Calculated properties

Calculations on tetragonal Y3Lu3Ru4Ni2 intermetallic (No. 139) with r2SCAN yield a volume per atom of 19 Å3/atom.
With r2SCAN+rVV10, we obtain for silver on the platinum site in rhombohedral Nb2Mn3Pt intermetallic (No. 166) (1 out of 4) a DOS within ~0.4 eV of E_F of 0.951 states/eV per atom.
Calculations on a neutral vacancy on the gallium sublattice in tetragonal TiIr4Zn2Ga intermetallic (No. 123) (supercell of 32 atoms) with SG4 yield a DOS within ~0.4 eV of E_F of 0.402 states/eV per atom.
With PBEsol+DMFT, we obtain for tetragonal palladium cobalt germanide PdCo2Ge2 (No. 127) a theoretical band-gap energy of 0.0 eV.
Calculations on Al3TeSe3 (Pm) with rev-vdW-DF2 yield a heat of formation of -0.6 eV/atom.
Calculations on Cd substituting for In in Ba2In2O5 (P4/mmm) (1 in 8) with TASK (remark: doubtful: the moment doesn't fit the electron count, so bands are partly filled on this k-mesh) yield a theoretical maximum bandgap in the neighbourhood of the Fermi energy of 1.248 eV and a theoretical electronic gap between occupied and empty levels of 0.000 eV. Measurements on Ba2In2O5 (Ima2) find an optical gap of 2.94 eV (at an unstated temperature, by diffuse reflectance spectroscopy, on a polycrystal).
Calculations on the (10-10) surface of LuRhSn (P-62m) (6.5 Å film) with r2SCAN yield an E_vac − E_F of 3.7 eV.
With LMBJ, we obtain for the neutral fluorine self-interstitial in tetragonal strontium calcium fluoride Sr3CaF8 (No. 139) (supercell of 48 atoms) a net spin magnetization integrated over the cell of 1 Bohr magnetons and a maximum atom-resolved spin moment of 0.859 Bohr magnetons.
With HSE06, we obtain for a neutral vacancy on the sulfur sublattice (next to 3 Mo) in a sheet of tantalum tungsten molybdenum sulfide Ta2WMo2S10 (relative to the pure elements, supercell of 30 atoms) (remark: doubtful: it includes the strain energy of another functional's geometry) a ΔE_f of 3.0 eV.
With r2SCAN, we obtain for O substituting for C (next to 6 Zr) in Hf3Zr3C2N4 (P3m1) (1 in 6) a length of lattice vector a of 3.249 Å, a unit-cell edge length c of 15.89 Å, an average bond length at the dopant site (6 nearest neighbors) of 2.374 Å and a change in average atomic volume of -0.498 %.
Calculations on antimony on the arsenic site in cubic IrAsTe (No. 198) (1 out of 8) with HISS yield a theoretical maximum bandgap in the neighbourhood of the Fermi energy of 1.705 eV and a theoretical electronic gap between occupied and empty levels of 1.705 eV.
With PBEsol, we obtain for Co2P2O7 (C2/m) a maximum atom-resolved spin moment of 2.567 Bohr magnetons.
With HSE06, we obtain for rhombohedral MgHg3SeTe3 (No. 160) a theoretical direct gap E_g,dir of 0.166 eV.
With r2SCAN+rVV10, we obtain for neutral nitrogen at an interstitial site in orthorhombic Hf2Ga2Al intermetallic (No. 43) (supercell of 30 atoms) a DOS within ~0.4 eV of E_F of 0.368 states/eV per atom.
With LDA, we obtain for a sheet of Sb4S3Se3 (Pmc21) (1 layer) a hole effective mass (harmonic mean over directions) of 0.293 m₀.
Calculations on tetragonal strontium gold nitride SrAuN (No. 129) with r2SCAN yield a length of lattice vector a of 3.773 Å, a unit-cell edge length c of 8.037 Å, a volumetric mass density of 8.666 g/cc, a ⟨d_NN⟩ of 2.208 Å and an average distance between each Au atom and its closest neighbour of 2.038 Å.